First-principles data

| compound | space group | experiment | functional | remark | top optical phonon [cm⁻¹] |
|---|---|---|---|---|---|
| CdIO₃F | P2₁2₁2₁, #19 | - | HSE06 | without LO-TO splitting | 837 |
| BiCd₄O₁₀B₃ | Cm, #8 | - | r²SCAN | without LO-TO splitting | 1344 |
| HoTaO4 | C2/c | - | r²SCAN | without LO-TO splitting | 818 |
| Y2O2(O2) | C2/m | - | r²SCAN | without LO-TO splitting | 885 |
| V₂Pb₃O₈ | P2₁/c, #14 | - | HSE06 | without LO-TO splitting | 889 |
| pseudowollastonite-type SrSiO₃ | - | - | r²SCAN | without LO-TO splitting | 1148 |
| tetragonal Mo₃Gd₂O₁₂ | - | - | r²SCAN | without LO-TO splitting | 991 |
| t-NbLaO₄ | - | NbLaO4 (monoclinic fergusonite, C2/c): highest zone-centre phonon 803.4 cm⁻¹ (powder, 300 K, Raman spectroscopy) | r²SCAN | without LO-TO splitting | 807 |
| ScAuO₂ | P6₃/mmc, #194 | - | r²SCAN | without LO-TO splitting | 694 |
| corundum-type Ta₂Mg₄O₉ | - | highest zone-centre phonon 823 cm⁻¹ (powder, 84 K, Raman scattering) | HSE06 | without LO-TO splitting | 830 |
| HfSnO4 | P2/c | - | r²SCAN | without LO-TO splitting | 761 |
| TaScO₄ | C2/c, #15 | - | r²SCAN | without LO-TO splitting | 817 |